{"formula": "ErCl3", "sg": "C2/m, monoclinic", "xc": "PBE+D3", "remark": "4f levels left out", "calculated band gap [eV]": 4.75}
{"formula": "spinel Fe2GeO4", "xc": "BEEF-vdW", "net moment [μB/atom]": 1.14}
{"formula": "lacunar spinel GaV4S8", "sg": "F-43m, cubic", "xc": "RPBE", "volume [Å³/atom]": 18.4, "experiment": "volume = 17.34 Å³/atom (diffraction)"}
{"formula": "FeB-type YPt", "sg": "Pnma", "case": "on the r2SCAN structure", "xc": "RPA", "cohesive energy [eV per atom]": 6.24}
{"formula": "fluorite-type AuGa2", "xc": "r2SCAN, at 300 K with vibrations", "volume [Å³/atom]": 19.2, "experiment": "volume = 18.57 Å³/atom (diffraction)"}
{"formula": "HgCl", "sg": "I4/mmm, tetragonal", "xc": "MS2", "remark": "without LO-TO splitting", "top optical phonon [cm-1]": 275, "experiment": "highest zone-centre phonon = 270 cm⁻¹ (A1g symmetric Hg-Cl stretch, Raman)"}
{"formula": "Mo2N", "sg": "I41/amd", "xc": "AM05", "net moment [μB/atom]": 0.00}
{"formula": "gamma-TiAl", "xc": "HSE", "volume [Å³/atom]": 16.3}